When ordered AlP0.5As0.5 (space group P3m1, trigonal) (ε_biax = -1.2% in the (11-20) plane) is calculated with GGA-PBEsol, the computed direct gap E_g,dir is 1.769 eV.
When ordered AlP0.5Sb0.5 (space group P-4m2, tetragonal) is calculated with HSE06 hybrid DFT, the computed direct gap E_g,dir is 1.288 eV.
When high-pressure rhombohedral KO3Cl (same cell size and shape as KO3Br) is calculated with HSE06@PBE, the computed direct gap E_g,dir is 6.840 eV. As measured, unstrained KO3Cl (P21/m) has a band gap of 8.0 eV (reflection and photoemission yield spectra).
We ran GW (G₀W₀@PBE) on Li3As (space group P63/mmc, hexagonal) (same cell size and shape as Li3P) and found that its computed direct gap E_g,dir is 2.855 eV.
When HgF2 (space group Fm-3m, cubic) is calculated with HSE06@PBE, the computed direct gap E_g,dir is 2.970 eV.
When ordered Ge0.25Si0.75 (space group Fmm2, orthorhombic) (uniaxial strain ε = +1% along [100]) is calculated with RPBE, the computed direct gap E_g,dir is 0.343 eV.
We ran HSE06@PBE on BN (space group F-43m) (-1.5% biaxial strain in the (001) plane) and found that its computed direct gap E_g,dir is 10.60 eV. Experiment gives BN (hexagonal (h-BN), P63/mmc) a smallest direct gap of 6.4 eV (film, 300 K, photocurrent spectroscopy).
When SrGaSiH (space group P3m1, trigonal) (ε_biax = +1% in the (0001) plane) is calculated with PBE0@PBE, the computed direct gap E_g,dir is 2.215 eV.